Computed values

Q: What does PET-OMAD-S (machine-learned potential) give for tetragonal IrPt3 (space group No. 123)?
A: The shear modulus (VRH average) is 93.95 GPa, the VRH-averaged elastic modulus E is 253.9 GPa, the single-crystal elastic constant C11 is 416.1 GPa, the single-crystal elastic constant C12 is 203.3 GPa, the single-crystal elastic constant C13 is 239.7 GPa and the single-crystal elastic constant C33 is 368.6 GPa.

Q: What does LDA give for tetragonal ScAu2Sb (space group No. 139)?
A: The N(E) within ~0.2 eV of EF is 0.389 states/eV per atom and the mean magnitude of the group velocity on the Fermi surface is 7.435 10⁵ m/s.

Task: estimate the PBEsol result for monoclinic Ti3MoAl4 (space group No. 12).
Answer: elastic Debye temperature θD 466.1 K

Q: What does QSGW give for HgZn3S3Te (space group P3m1)?
A: The computed band gap Eg is 1.29 eV.

Task: estimate the PBEsol result for Zn4SSe2Te (space group Pmm2).
Answer: me* 0.10 m_0

Task: estimate the r2SCAN+D3(BJ)-ATM result for orthorhombic CaZnHf2O6 (space group No. 44).
Answer: computed min. direct gap 3.952 eV

Task: estimate the PBEsol result for triclinic Na3LuBrCl5 (space group No. 1).
Answer: me* 0.39 m_0

Q: What does PBEsol+U give for orthorhombic Ba2SnOS3 (space group No. 71) (remark: doubtful)?
A: The hole effective mass (harmonic mean over directions) is 0.677 m_0.

Task: estimate the HSE06+D3(BJ) result for monoclinic InGaBi2S2 (space group No. 8) (remark: without LO-TO splitting).
Answer: ω_max(Γ) 297 cm-1

Task: estimate the PBEsol result for monoclinic CoAg4Sn (space group No. 12).
Answer: isotropic aggregate VP 3.890 km s⁻¹, transverse wave speed cT in a polycrystalline solid 1.669 km s⁻¹ and elastic Debye temperature θD 220.4 K

Q: What does r2SCAN+SOC give for cubic Y6SnSiC2 (space group No. 225)?
A: The mean atomic volume is 22.7 Å³/atom.

Q: What does Stillinger-Weber (force field) give for hexagonal CdS (-2.25% uniaxial strain along [1-100], other dimensions held) (remark: without LO-TO splitting)?
A: The ω_max(Γ) is 391 cm-1.
In experiments on CdS (F-43m), the highest zone-centre phonon is 246 cm⁻¹ (film, 4.1 nm, 100 K, in situ resonant Raman).

Q: What does r²SCAN give for tetragonal AgAl3As2Te2 (space group No. 115) (+1.6% biaxial strain in the (100) plane)?
A: The mean atomic volume is 27.2 Å³/atom.

Q: What does HSE06 give for tetragonal Ba2TlSbO6 (space group No. 87) (at 8 GPa)?
A: The computed min. direct gap is 2.010 eV.

Task: estimate the MACE-MPA-0 (machine-learned potential) result for CsInRuH6 (space group P312).
Answer: single-crystal elastic constant C11 100.9 GPa, single-crystal elastic constant C12 56.33 GPa, single-crystal elastic constant C13 14.90 GPa, single-crystal elastic constant C33 67.51 GPa and single-crystal elastic constant C44 -5.30 GPa

Task: estimate the r²SCAN result for ZrRuPdSi2 (space group I-4m2).
Answer: N(E) within ~0.2 eV of EF 0.395 states/eV per atom, direction-averaged Drude plasma frequency 4.861 eV, in-plane Drude plasma frequency 4.170 eV, ħω_p,c 6.010 eV, bulk resistivity × MFP, directional mean 13.01 10⁻¹⁶ Ω m² and ab-plane ρ × λ 16.68 10⁻¹⁶ Ω m²

Task: estimate the mBEEF result for tetragonal GdSnN (space group No. 129) (at 2 GPa).
Answer: magnetic moment per atom 2.20 Bohr magnetons per atom

Task: estimate the SOGGA result for trigonal Zn2Hg4Se5Te (space group No. 156).
Answer: lowest q = 0 optical phonon frequency ν_opt (minus sign if imaginary) 16.25 cm-1

Q: What does PBEsol give for tetragonal Ru4NiAu (space group No. 123)?
A: The compression modulus is 267 GPa.

Q: What does optB88-vdW give for tetragonal LaOsSi3 (space group No. 107)?
A: The computed band gap Eg is 0.00 eV.

Task: estimate the r²SCAN result for triclinic Ba4Zn3HgAs4 (space group No. 1) (on the lattice of Ca4Zn3HgAs4).
Answer: mean nearest-neighbor separation 2.644 angstrom and average Ba-site bond length (first coordination sphere) 3.203 angstrom

Q: What does SG4 give for H2AlCl5 (space group P1) (remark: doubtful)?
A: The hole effective mass (harmonic mean over directions) is 6.216 m_0.

Task: estimate the HSE06 result for tetragonal Cd2GeSe4 (space group No. 121) (+2.4% biaxial strain in the (001) plane).
Answer: computed min. direct gap 2.323 eV

Q: What does HISS give for Cd3Mg2Se2Te3 (space group R3m)?
A: The computed band gap Eg is 1.71 eV.

Q: What does r²SCAN give for monoclinic Y2ZrC2N (space group No. 12)?
A: The mean atomic volume is 14.7 Å³/atom.

Task: estimate the MS-PBEl result for cubic Pd4Al3Ga (space group No. 229).
Answer: ΔHf -0.89 eV atom⁻¹

Q: What does PET-MAD-S 1.6 (machine-learned potential) give for hexagonal Y3CuPbS7 (space group No. 173)?
A: The lowest q = 0 optical phonon frequency ν_opt (minus sign if imaginary) is 37.09 cm-1.

Task: estimate the LDA result for tetragonal Ti2TaIn (space group No. 123).
Answer: N(E) within ~0.2 eV of EF 0.992 states/eV per atom and mean magnitude of the group velocity on the Fermi surface 3.269 10⁵ m/s

Task: estimate the PBEsol result for high-pressure clinoenstatite (MgSiO3) (-2.25% biaxial strain in the (001) plane, other dimensions held).
Answer: ΔE vs. the undeformed cell 9.628 meV atom⁻¹ and ⟨σ∥⟩ (tension positive) -7.196 GPa

Task: estimate the PBEsol result for tetragonal RbLiSe (space group No. 129).
Answer: volumetric mass density 3.679 g/cm^3, mean nearest-neighbor separation 2.899 angstrom, unit cell dimension a 4.562 angstrom, unit cell dimension c 7.435 angstrom and mean bond length between the Rb site and its 9 nearest neighbours 3.432 angstrom

Task: estimate the PET-OMAD-S (machine-learned potential) result for rhombohedral RbNa2YCl6 (space group No. 146).
Answer: lowest q = 0 optical phonon frequency ν_opt (minus sign if imaginary) 47.10 cm-1

Task: estimate the r²SCAN result for BaMg2O3 (space group Immm).
Answer: ΔHf -2.92 eV atom⁻¹